* PtPbF6 (R-3m, #166): GW (G0W0 from PBE) theoretical band-gap energy 4.54 eV
* CaPbZr2O6 (Pmm2): DFT-PBEsol (remark: doubtful) average electron effective mass 0.89 mₑ
* Hg2BaPAs (P4mm, #99): DFT-HSE06 theoretical band-gap energy 0.00 eV
* FeCa2P2O8 (C2/m, #12): PBE+U maximum site-projected spin moment 3.750 μ_B
* monoclinic hafnia, (001) in-plane biaxial strain of +1.2%: MACE-MPA-0 (machine-learned potential) strain energy per atom 4.063 meV/atom, mean in-plane normal stress in the tension-positive convention 4.559 GPa
* SrAl2ZrO6 (R32), at 12 GPa: DFT-PBEsol ΔV/V0 -5.510 %
* LaLiSb2O7 (I-4m2, #119), (001) biaxial strain, ε∥ = -4.5%, ε⊥ = 0: DFT (LDA) average electron effective mass 0.30 mₑ
* Fe2Sc3Si3 (Cmcm, #63), shear strain of +1.12% between the [100] and [010] directions: DFT (LDA) average nearest-neighbor distance 2.425 Å, distance from silicon to the closest atom in its first coordination shell 2.217 Å, maximum first-shell bond length around silicon 3.020 Å
* BiCoTi (F-43m, #216): DFT-r2SCAN lowest ω_opt(Γ) (< 0 if imaginary) 205.1 cm-1
* AlNiIrCu (R3m, #160): SevenNet-l3i5 (machine-learned potential) isotropic shear modulus μ (Hill approximation) 32.54 GPa, polycrystalline Young's modulus (Hill) 92.49 GPa, second-order elastic constant C11 322.0 GPa, second-order elastic constant C12 193.9 GPa, second-order elastic constant C13 113.0 GPa, second-order elastic constant C33 293.4 GPa
* W2MoSi6 (C222): DFT-PBEsol E_form -0.45 eV atom⁻¹
* Cu2CoSnS4 (Fmm2), +1% uniaxial strain along [001]: DFT-PBE volume 20.1 A^3/atom [measured: unstrained Cu2CoSnS4 (I-42m): volume = 19.63 Å³/atom (diffraction)]
* ordered SnSi1.5Ge1.5C (R3m, #160): DFT-PBEsol E_form 0.47 eV atom⁻¹
* GaTa3 (Pm-3n, #223): DFT-PBE density of states N(E) averaged over approximately EF ± 0.2 eV 1.415 states/eV per atom
* Mo (P63/mmc): DFT-PBEsol density of states N(E) averaged over approximately EF ± 0.2 eV 1.281 states/eV per atom, mean Fermi velocity ⟨vF⟩ 5.223 10⁵ m/s
* SrLi2GeS4 (I-42m, #121), (001) biaxial strain, ε∥ = +1.6%, ε⊥ = 0: GLLB-SC theoretical smallest direct gap 3.729 eV [measured: unstrained SrLi2GeS4 (I-42m): band gap = 3.75 eV (powder, optical absorption edge)]
* ordered Cd0.25Hg0.25Zn0.5S (Cm, #8): DFT-PBEsol reciprocal of the direction-averaged inverse hole effective mass 0.278 mₑ
* MnSbS3 (R-3, #148), (0001) biaxial strain, ε∥ = -2.4%, ε⊥ = 0: vdW-DF-C09 maximum site-projected spin moment 2.476 μ_B
* PbZnSe2 (P4mm, #99): SCAN density of states N(E) averaged over approximately EF ± 0.2 eV 0.205 states/eV per atom, mean Fermi velocity ⟨vF⟩ 5.317 10⁵ m/s
* wurtzite cadmium oxide, (11-20) biaxial strain, ε∥ = +3%, ε⊥ = 0: DFT (LDA) theoretical band-gap energy 0.00 eV [measured: unstrained CdO (Fm-3m): band gap = 0.84 eV (100 K, thermoreflectance)]
* ordered Cd0.5Zn0.5Te (P-4m2, #115): PBE+D4+SOC (remark: without LO-TO splitting) ω_max(Γ) 171 cm-1
* t-zirconium dioxide, (110) in-plane biaxial strain of -3%: DFT-PBE volume 11.0 A^3/atom [measured: unstrained ZrO2 (P42/nmc): volume = 11.13 Å³/atom (diffraction)]
* ordered CsCl0.5Br0.5 (C2/m, #12), (001) in-plane biaxial strain of +1.6%: DFT-PBEsol (remark: doubtful) reciprocal of the direction-averaged inverse hole effective mass 2.298 mₑ
* NaHZnSiO4 (P212121, #19), (100) in-plane biaxial strain of +2.25%: HSE06@PBE theoretical band-gap energy 5.31 eV